compound	symmetry	system	method	remark	result	experimental value
β-beryllia	-	under biaxial strain of +2% in the (001) plane, other dimensions fixed	PBE	-	strain-induced change in total energy 7.915 meV/atom; avg. in-plane stress (+ = tension) 8.440 GPa	-
AlO3Sb	P4mm	P = 1 GPa	LDA	-	volume per atom 11.0 Å^3/atom	-
Ca5O6Zn	P-3m1	-	PBE	-	harmonic average of the effective mass of holes over crystal directions 0.919 m_e	-
MnO2Zn	P-6m2	-	PBEsol	not the ground state	volume per atom 11.9 Å^3/atom	-
B2 MnNi	Pm-3m	+2.4% (110) biaxial strain	PBE	not the ground state	DOS near E_F (about ±0.4 eV) 0.853 states/eV per atom; largest single-site spin moment (m_max) 3.379 Bohr magnetons; strain-induced change in total energy 10.09 meV/atom; avg. in-plane stress (+ = tension) 5.528 GPa	-
silver metavanadate (AgVO3)	Fd-3m	at the lattice parameters of AgTaO3	r2SCAN	-	theoretical bandgap 0.94 eV	-
O8SiZr3	C2/m	-	PBE	-	calculated density 5.084 g/cc; mean nearest-neighbor separation 1.934 Å; lattice parameter a 9.320 Å; unit-cell edge length b 6.297 Å; cell length c 4.783 Å; angle between the a and c axes of the conventional cell 90.32 deg	-
GeSi3	R3m	-2% biaxial strain in the (0001) plane	GFN1-xTB (tight binding)	-	theoretical bandgap 0.15 eV	-
ordered Mg0.75Zn0.25O	Pmm2	-	PBEsol	-	static dielectric constant 8.8	-
MgZn2O3	P3m1	-	PBEsol+D3	-	theoretical bandgap 1.19 eV	MgZn2O3 (alloy, P63mc): band gap = 3.99 eV (film, optical transmission)
BiSb3Zr4O14	R-3m	-	MACE-MPA-0+D3(BJ) (machine-learned potential)	-	lowest optical phonon frequency at Γ (imaginary shown as negative) -240.3 cm⁻¹	-
SnHfO3	R-3	-3% biaxial strain in the (0001) plane	LDA	-	effective mass of electrons 0.96 m_e	-
ordered W0.6Mo0.4	C2/m	+1.6% (001) biaxial strain	EAM (force field)	-	strain-induced change in total energy 12.85 meV/atom; avg. in-plane stress (+ = tension) 7.941 GPa	-
ScCu2GaO4	P-3m1	-1.6% uniaxial strain along [0001]	HSE06	-	theoretical smallest direct gap 3.688 eV	-
wolframite-type MgWO4	P2/c	-3% biaxial strain in the (010) plane, other dimensions held	r2SCAN	-	mean nearest-neighbor separation 1.858 Å; minimum first-shell distance around O 1.790 Å; first-shell O bond distance (max.) 2.112 Å	-
Al3CuNb2Ru4	Amm2	+1.6% (010) biaxial strain	PBEsol	-	DOS near E_F (about ±0.2 eV) 0.506 states/eV per atom; strain-induced change in total energy 6.896 meV/atom; avg. in-plane stress (+ = tension) 4.816 GPa	-
BNb4PTe2	P-3m1	+0.75% (0001) biaxial strain	PBE	-	DOS near E_F (about ±0.2 eV) 0.567 states/eV per atom; strain-induced change in total energy 0.710 meV/atom; avg. in-plane stress (+ = tension) 1.090 GPa	-
HfO6Sr2Ti	P4/mmm	-1.6% (001) biaxial strain	PBEsol	doubtful	strain-induced change in total energy 9.175 meV/atom	-
Al3As2Sb	I-4m2	-	SevenNet-0 (machine-learned potential)	without LO-TO splitting	maximum zone-center phonon frequency (no LO-TO splitting) 326 cm⁻¹	-
S4ScSi4V2Y	I4mm	-	r2SCAN	-	lattice parameter a 4.929 Å; cell length c 15.89 Å; calculated density 4.098 g/cc; mean nearest-neighbor separation 2.553 Å; minimum first-shell distance around Si 2.451 Å; first-shell Si bond distance (max.) 2.625 Å	-
nickeline (nickel arsenide)	P63/mmc	-	r2SCAN+rVV10	-	DOS near E_F (about ±0.2 eV) 0.485 states/eV per atom; average Fermi velocity 6.046 10⁵ m/s	-
ordered HgS0.75Se0.25	P3m1	-	r2SCAN+SOC	-	volume per atom 26.6 Å^3/atom	-
ordered Zn0.5Hg0.5S	P3m1	-	PBEsol	without LO-TO splitting	maximum zone-center phonon frequency (no LO-TO splitting) 325 cm⁻¹	-
Ta8Nb2C5	C2/m	+4.5% uniaxial strain along [100]	r2SCAN	-	DOS near E_F (about ±0.4 eV) 0.322 states/eV per atom	-
O4TiW	Cmmm	-	optB88-vdW	-	volume per atom 11.0 Å^3/atom	-
hexagonal zinc telluride	P63mc	-	MACE-MPA-0+D3(BJ) (machine-learned potential)	-	lowest optical phonon frequency at Γ (imaginary shown as negative) 36.70 cm⁻¹	-
strontium peroxide (SrO2)	I4/mmm	-	LDA	-	effective mass of electrons 0.59 m_e	-
ordered W0.5Mo0.5Al5	P312	strained +2.25% in shear between [11-20] and [1-100]	PBEsol	doubtful	strain-induced change in total energy 2.141 meV/atom	-
AsBi2Sb3Se4Te5	-	sheet, uniaxial Δa/a_0 = +2.4%, with a the shortest lattice vector	PBEsol+D3	doubtful	IP 4.89 eV	-
Ga3NiY	Pnma	-	PBE	-	lattice parameter a 8.152 Å; unit-cell edge length b 4.082 Å; cell length c 10.52 Å	-
FePI	Pmn21	-2% uniaxial strain along [010]	revPBE	-	lowest optical phonon frequency at Γ (imaginary shown as negative) 103.4 cm⁻¹	-
O5PTa	C2/c	-	PBEsol	-	effective mass of electrons 0.83 m_e	-